When the (110) surface of Heusler ScPd2In (Fm-3m) (9.2 Å film) is calculated with WC, the calculated energy gap is 0.00 eV.

When Ta3MoGa2C2(11-20) surface (No. 156) (7.7 Å slab) is calculated with HSE06, the calculated energy gap is 0.00 eV.

We ran vdW-DF3-opt1 on Cd3Sn2PbAs3Sb3 (No. 8) and found that its calculated energy gap is 0.00 eV.

We ran BEEF-vdW on Ti6CSb2(101) surface (No. 225) (19.1 Å slab) and found that its calculated energy gap is 0.00 eV.

When ordered W0.8Mo0.2S1.2Te0.8 (No. 8) is calculated with HSE06+D3(BJ), the calculated energy gap is 1.27 eV.

We ran HSE06 on zircon-type CeSiO4 and found that its calculated energy gap is 3.31 eV.

When Zn2WO4(001) surface (No. 15) (8.7 Å slab) is calculated with HSE06 (remark: doubtful: the cells may differ in a second way, such as a distortion that only some of them made, so their differences needn't come from the stated change), the calculated energy gap is 2.57 eV.

We ran HSE06 on the (11-20) surface of CeTi2O6 (P-31m) (5.1 Å film) and found that its calculated energy gap is 3.53 eV. Measurements on bulk CeTi2O6 (C2/m) find a band gap of 2.7 eV.

When Zr6MoRh(100) surface (No. 139) (11.6 Å slab) is calculated with HSE06, the calculated energy gap is 0.00 eV.

We ran HSEsol on the (10-10) surface of Ca2Pd6As3 (P-62m) (6.3 Å film) and found that its calculated energy gap is 0.00 eV.

When Cu2SiSeTe2 (No. 36) is calculated with SCAN, the calculated energy gap is 0.48 eV.

When ordered Cd0.2Hg0.4Zn0.4Se (No. 44) is calculated with PBEsol, the calculated energy gap is 0.00 eV.

We ran HSE06 on a slab model of the (001) surface of GeO2 (thickness of about 10 Å, with substitution of the outermost O by Te) and found that its calculated energy gap is 0.00 eV.

When Ag7CuAu (No. 8) is calculated with HISS, the calculated energy gap is 0.00 eV.

We ran HSE06 on Sc4TiO4Se4(110) surface (No. 12) (10.1 Å slab) and found that its calculated energy gap is 1.37 eV.

We ran HSE06 on Ag2O3 (No. 43) and found that its calculated energy gap is 1.91 eV.

We ran HSEsol+SOC on CaIrGaSn (No. 36) and found that its calculated energy gap is 0.00 eV.

We ran HSE06 on CsBH4(110) surface (No. 216) (12.8 Å slab) and found that its calculated energy gap is 6.18 eV.

When the (10-10) surface of SrAu2AgZn2 (P-3m1) (15.4 Å film) is calculated with MS-B86bl, the calculated energy gap is 0.00 eV.

We ran optB88-vdW on In3Al2N2P3 (No. 160) and found that its calculated energy gap is 0.00 eV.

When the (100) surface of MgHg2Te3 (Cmc21) (6.9 Å film) is calculated with r2SCAN, the calculated energy gap is 2.05 eV.

We ran r²SCAN+D3(BJ)-ATM on ordered Mg0.5Cd1.5SnO4 (No. 6) and found that its calculated energy gap is 1.64 eV.

When the (110) surface of CaPtAs (Pmc21) (7.8 Å film) is calculated with HISS, the calculated energy gap is 0.54 eV. Experimentally, bulk CaPtAs (I41md) has a band gap of 0 eV (a metal, no gap).

When ZnSc2Ni (No. 123) is calculated with GAM, the calculated energy gap is 0.00 eV.